1. 1T-VSe2, phosphorus on the selenium site, 1 in 18: HSE06+D3(BJ) D(E) averaged from about 0.4 eV below to about 0.4 eV above EF 0.207 states/eV per atom, spin polarisation near the Fermi level 33.89 %, net magnetic moment of the simulation cell (spin only) 9.415 μB, largest local magnetic moment (spin contribution) 1.491 μB
2. Rh5ZrSi (P4/mmm, tetragonal): GGA-PBEsol D(E) averaged from about 0.4 eV below to about 0.4 eV above EF 0.869 states/eV per atom
3. Pt2Si3 (P6_3/mmc, hexagonal), arsenic on the silicon site (6-fold site), 1 in 24: GGA-PBEsol D(E) averaged from about 0.4 eV below to about 0.4 eV above EF 0.313 states/eV per atom
4. CrTaB4 (P6/mmm, hexagonal), copper on the chromium site, 1 in 4: HSE06 hybrid DFT (remark: doubtful) D(E) averaged from about 0.4 eV below to about 0.4 eV above EF 0.126 states/eV per atom, spin polarisation near the Fermi level 19.20 %, net magnetic moment of the simulation cell (spin only) 7.756 μB, largest local magnetic moment (spin contribution) 2.765 μB
5. RhCuNb10 (C2/m, monoclinic): WC D(E) averaged from about 0.4 eV below to about 0.4 eV above EF 0.974 states/eV per atom
6. Co6MgP4 (P-6m2, hexagonal), carbon on the phosphorus site (9-fold site), 1 in 12: GGA-PBEsol D(E) averaged from about 0.4 eV below to about 0.4 eV above EF 0.562 states/eV per atom
7. Sr3Ni4Ge4 (I-43m), neutral Ge-on-Ni antisite, 33-atom cell: optB86b-vdW D(E) averaged from about 0.4 eV below to about 0.4 eV above EF 0.573 states/eV per atom
8. AuCo2S4 (I4_1/amd, tetragonal), copper on the gold site, 1 in 4: GGA-PBEsol (remark: doubtful: it relaxed to a cell whose proportions differ from the given one's by over 8%) D(E) averaged from about 0.4 eV below to about 0.4 eV above EF 0.462 states/eV per atom
9. VMo2O6 (P4_2/mnm, tetragonal), neutral oxygen vacancy defect (site 1 of 2), 36-atom cell: r2SCAN meta-GGA D(E) averaged from about 0.4 eV below to about 0.4 eV above EF 0.396 states/eV per atom, spin polarisation near the Fermi level 45.91 %, net magnetic moment of the simulation cell (spin only) 8.83 μB, largest local magnetic moment (spin contribution) 1.377 μB
10. MnSn2 (I4/mcm): r2SCAN meta-GGA D(E) averaged from about 0.4 eV below to about 0.4 eV above EF 0.587 states/eV per atom, spin polarisation near the Fermi level -36.07 %, largest local magnetic moment (spin contribution) 3.771 μB [lab value: ordered moment = 2.33 μB (for Mn)]
11. Ca3Ni8In (R3m): r2SCAN meta-GGA D(E) averaged from about 0.4 eV below to about 0.4 eV above EF 0.811 states/eV per atom
12. HfGaAl2 (Fmmm): BEEF-vdW D(E) averaged from about 0.4 eV below to about 0.4 eV above EF 0.313 states/eV per atom
13. L21 SnCo2Mn, copper on the manganese site, 1 in 8: GGA-PBEsol D(E) averaged from about 0.4 eV below to about 0.4 eV above EF 0.581 states/eV per atom, spin polarisation near the Fermi level 20.37 %, net magnetic moment of the simulation cell (spin only) 35.91 μB, largest local magnetic moment (spin contribution) 3.138 μB
14. Y6RuRh5 (Cmmm): HSE06 hybrid DFT D(E) averaged from about 0.4 eV below to about 0.4 eV above EF 0.299 states/eV per atom
15. GaMn2Ta (P4/mmm, tetragonal), scandium on the tantalum site, 1 in 8: GGA-PBEsol D(E) averaged from about 0.4 eV below to about 0.4 eV above EF 0.696 states/eV per atom, spin polarisation near the Fermi level -56.54 %, net magnetic moment of the simulation cell (spin only) 18.6 μB, largest local magnetic moment (spin contribution) 1.385 μB
16. Bi2AuCa (P4/nmm, tetragonal): BEEF-vdW D(E) averaged from about 0.4 eV below to about 0.4 eV above EF 0.541 states/eV per atom